Simulation summary

rhombohedral Cd₃Mn₂Te₅ in R3̄m, AFM, alternating (101̄0) planes by DFT (r2SCAN) => electronic density of states near the Fermi level (within about 0.4 eV) 0.210 states/eV per atom, maximum site-projected spin moment 4.317 μB
monoclinic La₃AlO₆ in Pm by DFT-PBEsol (remark: doubtful: it relaxed to a cell whose proportions differ from the given one's by over 8%) => formation energy -3.34 eV per atom
1T-hafnium disulfide, under +1.12% shear between [11̄00] and [0001] by PBE0 => theoretical VBM–CBM gap 2.48 eV [expt.: unstrained HfS2 (P-3m1): band gap 1.96 eV]
wurtzite InN in P63mc, +2.25% shear strain between [11-20] and [0001] by DFT-PBE => strain energy per atom 1.164 meV/atom, stress in shear 1.041 GPa
antiperovskite Sr₃PbO by DFT-PBEsol => incompressibility 46 GPa
monoclinic SnSi₇ in Pm, biaxially strained by -1% in the (001) plane by GFN1-xTB (tight binding) => theoretical VBM–CBM gap 0.24 eV
wurtzite aluminum antimonide in P6₃mc by DFT (r2SCAN) => lowest optical phonon frequency at Γ (imaginary shown as negative) 51.10 cm-1
cubic NbNiAl₂ in Fm3̄m by DFT (LDA) => mean atomic volume 13.8 Å³/atom
BiCrO3 in R32, -1% uniaxial strain along [0001] by DFT-PBE => magnetic moment 0.60 μB/atom [expt.: unstrained BiCrO3 (C2/c): saturation moment per atom 0.01 μB (in a saturating field, approximate weak net moment of antiferromagnet, below 120 K)]
tetragonal Ti₂HfCN₂ in I4mm, biaxially strained by -2.4% in the (001) plane by DFT-PBEsol => mean atomic volume 9.9 Å³/atom
4H-ZnS in P63mc, +0.8% biaxial strain in the (0001) plane by DFT-PBE => lowest optical phonon frequency at Γ (imaginary shown as negative) 54.33 cm-1, ε_∞ (isotropic average) 5.968, n_avg (long-wavelength limit, mean over directions) 2.443 [expt.: unstrained ZnS (cubic, F-43m): electronic permittivity 5.13; unstrained ZnS (zincblende, F-43m): refractive index 2.25 (at 10600 nm)]
tetragonal Pb₂ZrSnO₆ in P4/mmm by DFT-PBEsol => ρ_calc 8.614 g cm⁻³, mean NN distance 2.211 Å, unit-cell edge length a 4.124 Å, length of lattice vector c 8.163 Å, average Zr-site bond length (6 nearest neighbors) 2.064 Å
monoclinic Sn₄Se₅S₃ in Cm, biaxially strained by -2% in the (010) plane by LAK => theoretical VBM–CBM gap 0.98 eV
monoclinic GaAl₃O₆ in Cm, biaxially strained by -1% in the (100) plane by DFT-PBE => m_h* (harmonic average over directions) 3.785 m₀, strain energy per atom 1.841 meV/atom, average in-plane normal stress (+ tensile, − compressive) -2.937 GPa
cubic Au₃Ge in Fm3̄m, under 15 GPa by DFT-PBEsol => electronic density of states near the Fermi level (within about 0.2 eV) 0.160 states/eV per atom, mean Fermi velocity ⟨v_F⟩ 13.05 10⁵ m/s, C11 217.0 GPa, C12 218.7 GPa, C44 46.19 GPa
Pb2CoCdO4 in P4/mmm by DFT-PBE (remark: doubtful: it includes the strain energy of another functional's geometry) => formation energy -0.78 eV per atom
HfTiO4 in I-4m2, +3% uniaxial strain along [001] by DFT-PBEsol => strain energy per atom 4.176 meV/atom, σ_uniaxial (tensile > 0) 3.684 GPa
rhombohedral Al₂PAs in R3m, biaxially strained by +1.2% in the (0001) plane by DFT-PBEsol => static relative permittivity 11.2
Hf2ZrSiO8 in Cmmm, on the lattice of Hf2ZrTiO8 by LAK => electron effective mass m* 1.05 m₀
rhombohedral Ta₃W₂C₅ in R3̄m, under 6 GPa by DFT (r2SCAN) => mean atomic volume 10.7 Å³/atom
tetragonal TiPd₂Mg in P4/mmm by DFT-PBEsol => ρ_calc 7.552 g cm⁻³, mean NN distance 2.699 Å, unit-cell edge length a 3.101 Å, length of lattice vector c 6.516 Å, average Mg-site bond length (10 nearest neighbors) 2.862 Å
wurtzite cadmium sulphide by DFT-PBE => mean atomic volume 26.6 Å³/atom [expt.: volume 25.12 Å³/atom (diffraction)]
TiO2 in P42/nmc, on the lattice of HfO2 by GW (G₀W₀@PBE) => theoretical E_g (direct) 3.200 eV [expt.: unstrained TiO2 (anatase, I41/amd): smallest direct gap 3.5 eV]
hcp silver, biaxially strained by -1% in the (0001) plane by DFT-PBE => mean atomic volume 17.7 Å³/atom [expt.: unstrained Ag (P63/mmc): volume 17.81 Å³/atom (diffraction)]